an independent-particle absorption spectrum (r2SCAN+rVV10, shifted to HSE06's gap) predicts that BaNb2O4 (#59) has a theoretical optical absorption edge minus bandgap of 0.08 eV, a Δn at 589 nm of 1.533 and a RI at 589 nm of 3.38.
DFT-PBEsol predicts that Sc2NiIn (#225) has a formation energy per atom of -0.39 eV per atom.
r2SCAN+rVV10 gives Hf(CN2)2 (#14) a volume of 11.4 Å3/atom.
DFT (r2SCAN) predicts that V3CAs (Cmcm) has a formation energy per atom of -0.60 eV per atom.
r2SCAN+rVV10 predicts that CsGeSe2 (#12) has a magnetic moment per atom of 0.00 μB per atom.
r2SCAN+U predicts that Fe5F18 (P-31m) has a crystallographic density Dx of 2.77 g/cm^3 and an energy above the convex hull of competing phases of 32 meV per atom.
DFT (r2SCAN) gives Mg3Cu8Sn (#160) an energy width of the hyperbolic regime of 0.00 eV, a C* (CIE L*C*h) of 3, a lightness L* of 86, a CIELAB red–green component of 0.00, a CIELAB yellow-blue coordinate b* of 3 and a smallest eigenvalue of the plasma frequency tensor of 5.06 eV.
DFT (r2SCAN) gives FeNiAl2 (#47) a crystallographic density Dx of 5.74 g/cm^3, a cohesive energy Ec of 4.56 eV per atom and a DOS at EF of 0.374 per eV per atom.
perturbation theory (r2SCAN) gives Ag3TaTe4 (#215) (temperature: 600, bands: hse06, carriers: electrons, doping: 19) an electronic dielectric constant supplied to AMSET of 6.7.
r2SCAN+rVV10 gives Bi(IO3)(SeO4) (#14) (window: 700 1400) a maximum zone-center phonon frequency without the nonanalytic correction of 905 cm^-1.
r2SCAN+rVV10 predicts that TlCuSe4 (#14) has a bulk modulus B0 of 28 GPa.
r2SCAN+U gives CuAmO2 (#194) a volume of 16.8 Å3/atom.
r2SCAN+U predicts that Cs3K2BaNi6O12 (#2) has a formation energy per atom of -1.35 eV per atom.
DFT (r2SCAN) predicts that La2MoO6 (#142) has a volume of 15.0 Å3/atom. Experimentally, La2MoO6 (I-42m) has a volume of 14.85 Å³/atom (diffraction).
r2SCAN+rVV10 predicts that the (110) surface of AuGaTe2 (P42/mbc) has a surface formation energy of 0.40 J/m².
DFT (r2SCAN) predicts that La2YTa3O12 (#15) has an εs of 21.3.
DFT-PBEsol gives the (10-14) surface of LiAl3 (R-3m) a surface formation energy of 0.75 J/m².
DFT (r2SCAN) gives the (110) surface of TaCoNiB2 (I-4m2) (no spin) a work function Φ of 4.35 eV.
DFT (r2SCAN) gives Mn2FeN3 (#139) a shear modulus μ of 117 GPa and a Young's modulus (Y) of 295 GPa.
r2SCAN+rVV10 gives PbSbSeSF (#12) a formation energy per atom of -1.04 eV per atom.
DFT (r2SCAN) gives Cs14Rb4O7 (#147) (wavelength: 633, thickness: 10) a polarization contrast in reflectance at 633 nm of 49 points.
r2SCAN+D4 gives AuI (Cmcm) a formation energy per atom of -0.01 eV per atom. In experiments on AuI (P42/ncm), the formation enthalpy is 0.2 kcal/mol, or 0.0043 eV/atom (298 K).
DFT (r2SCAN) predicts that SrGa2 (#191) (spin-orbit: if heavy) has a lowest principal resistivity ρ_min at 300 K (phonon scattering only) of 22.16 uOhm cm, a ratio of the largest to the smallest principal resistivity of 2.44, an electrical resistivity due to phonon scattering at 77 K in the Ziman approximation, using r2SCAN with any correction for spin-orbit interaction of 4.95 uOhm cm, a phonon-limited TCR at 300 K (r2SCAN, including any SOC correction) of 0.354 % per K, an electron transport relaxation time τtr at 300 K (Drude model, r2SCAN, incl. any SOC correction) of 11.7 fs and an ωp (r2SCAN + SOC correction, if any) of 3.89 eV.
DFT (r2SCAN) gives BaLaThTe3 (#156) a shear modulus μ of 20 GPa and a Young's modulus (Y) of 54 GPa.
DD-r2SCANH with spin-orbit coupling predicts that Pb2Se5 (#5) has a difference between the lowest direct and fundamental band gaps (E_dir − Eg) in DD-r2SCANH of 0.14 eV.
DFT (r2SCAN) predicts that Ba2Ta2O7 (Cmcm) has a crystallographic density Dx of 7.64 g/cm^3, an energy above the convex hull of competing phases of 14 meV per atom and a cohesive energy Ec of 6.92 eV per atom.
DFT (r2SCAN) predicts that the (001) surface of BaPd2Al2 (#139) has a surface formation energy of 0.72 J/m².
r2SCAN+U predicts that Cr8O21 (#2) has a maximum local moment m_max of 2.27 μ_B, a magnetization of 0.00 T and an energy of the lowest non-ferromagnetic order relative to the ferromagnetic state of -15 meV per magnetic atom.
DFT (r2SCAN) gives Sc4SnS8 (#12) a magnetic moment per atom of 0.00 μB per atom.
DFT (r2SCAN) predicts that CsRbHfWB2O9 (Cc) has a magnetic moment per atom of 0.00 μB per atom.
r2SCAN, harmonic predicts that Li2O2 (P-6m2) has a min ω_opt(Γ) (r2SCAN, < 0 if imaginary) of 251 cm^-1, a r2SCAN frequency of the highest-lying Γ phonon before the LO-TO correction of 841 cm^-1, an ω_min at cell-doubling q-points (r2SCAN, negative if imaginary) of 70 cm^-1, a largest imaginary phonon frequency (r2SCAN, given as negative, 0 if none) of 0 cm^-1, a max. phonon freq. (r2SCAN) of 843 cm^-1 and an avg. phonon freq. (DFT, r2SCAN) of 401 cm^-1. In experiments on Li2O2 (P63/mmc), the highest zone-centre phonon is 790 cm⁻¹ (powder, Raman).
DFT (r2SCAN) gives HoB12 (Fm-3m) (remark: 4f moments left out) a magnetic moment per atom of 0.00 μB per atom.